Computed values

| Crystal | Space group | System | Method | Average volume per atom [Å³ per atom] | experiment |
|---|---|---|---|---|---|
| SnGe3C6 | I-4m2, No. 119 | - | MACE-MPA-0 (machine-learned potential) | 12 | - |
| Mg2TaAlB8 | P6/mmm, No. 191 | - | MS0 | 9 | - |
| In4Sb3Bi | Amm2 | - | DFT-PBEsol | 35 | - |
| Sr2Sc2O5 | C2/m | - | DFT-HSE06 | 15 | - |
| Y2O2Te | I4/mmm | at 10 GPa | DFT (LDA) | 16 | - |
| chalcopyrite silver aluminum selenide | I-42d, No. 122 | under 0.5 GPa | DFT-r2SCAN | 24 | AgAlSe2 (I-42d) at ambient pressure: volume 23.83 Å³/atom (diffraction) |
| RbTl2NbSe4 | I-42m, No. 121 | under 2 GPa | DFT-r2SCAN | 30 | - |
| VPtAl | F-43m | - | optB88-vdW | 17 | - |
| hafnium digermanide | Cmcm, No. 63 | - | r2SCAN+SOC | 18 | volume 18.03 Å³/atom (diffraction) |
| SrMgAu2Sn | I-4m2, No. 119 | - | OFR2 | 24 | - |
| LaPd2Ag3 | P6/mmm, No. 191 | - | r2SCAN+rVV10 | 20 | - |
| Ca9Te2Se | C2/m | - | BEEF-vdW | 40 | - |